At the SevenNet-l3i5 (machine-learned potential) level, rhombohedral AlAuF$_{6}$ [R$\bar{3}$] (remark: without LO-TO splitting) shows a highest phonon wavenumber at q = 0 (without LO–TO splitting) of 535 1/cm. At the PET-OMat-S (machine-learned potential) level, Ba2ZnMg [Imm2] (remark: without LO-TO splitting) shows a highest phonon wavenumber at q = 0 (without LO–TO splitting) of 170 1/cm. According to r²SCAN, monoclinic Sc$_{2}$GeO$_{5}$ [C2/c] (uniaxial strain ε = -1% along [010]) (remark: without LO-TO splitting) has a highest phonon wavenumber at q = 0 (without LO–TO splitting) of 855 1/cm. According to GGA-PBEsol, cubic In$_{4}$SnS$_{4}$ [Pa$\bar{3}$] (fixed In$_{4}$SnSe$_{4}$ cell) (remark: without LO-TO splitting) has a highest phonon wavenumber at q = 0 (without LO–TO splitting) of 304 1/cm. According to MACE-MPA-0 (machine-learned potential), RuAu3Al4 [P4/mmm] (remark: without LO-TO splitting) has a highest phonon wavenumber at q = 0 (without LO–TO splitting) of 290 1/cm. At the SevenNet-0 (machine-learned potential) level, rhombohedral Mg$_{2}$CdSn$_{2}$S$_{5}$ [R3m] (remark: without LO-TO splitting) shows a highest phonon wavenumber at q = 0 (without LO–TO splitting) of 315 1/cm. At the GGA-PBEsol level, orthorhombic ScAl$_{4}$N$_{5}$ [Immm] (remark: without LO-TO splitting) shows a highest phonon wavenumber at q = 0 (without LO–TO splitting) of 785 1/cm. According to MACE-MPA-0 (machine-learned potential), orthorhombic BiNbO$_{4}$ [Cmc2$_{1}$] (remark: without LO-TO splitting) has a highest phonon wavenumber at q = 0 (without LO–TO splitting) of 831 1/cm. Experiment gives BiNbO4 (Pnna) a highest zone-centre phonon of 894 cm⁻¹ (powder, Raman scattering at room temperature). According to PET-OMat-S (machine-learned potential), orthorhombic ScPtCoCu [Pmmm] (remark: without LO-TO splitting) has a highest phonon wavenumber at q = 0 (without LO–TO splitting) of 270 1/cm. According to SevenNet-0 (machine-learned potential), hexagonal ZrMo$_{6}$P$_{4}$ [P$\bar{6}$m2] (remark: without LO-TO splitting) has a highest phonon wavenumber at q = 0 (without LO–TO splitting) of 349 1/cm. At the WC level, TiCoPtAl [F-43m] (remark: without LO-TO splitting) shows a highest phonon wavenumber at q = 0 (without LO–TO splitting) of 304 1/cm. According to GGA-PBEsol, hexagonal CaLaScCu$_{6}$ [P6/mmm] (remark: without LO-TO splitting) has a highest phonon wavenumber at q = 0 (without LO–TO splitting) of 256 1/cm. According to PET-OMat-S (machine-learned potential), monoclinic YNiIn [C2/m] (remark: without LO-TO splitting) has a highest phonon wavenumber at q = 0 (without LO–TO splitting) of 199 1/cm. At the GGA-PBEsol level, tetragonal CuTaF$_{6}$ [P4$_{2}$/mcm] (remark: without LO-TO splitting) shows a highest phonon wavenumber at q = 0 (without LO–TO splitting) of 654 1/cm. At the PET-OMat-S (machine-learned potential) level, cubic Na$_{2}$IrBr$_{6}$ [Fm$\bar{3}$m] (remark: without LO-TO splitting) shows a highest phonon wavenumber at q = 0 (without LO–TO splitting) of 225 1/cm. According to MACE-MPA-0 (machine-learned potential), triclinic Zr$_{6}$RuS [P$\bar{1}$] (remark: without LO-TO splitting) has a highest phonon wavenumber at q = 0 (without LO–TO splitting) of 403 1/cm.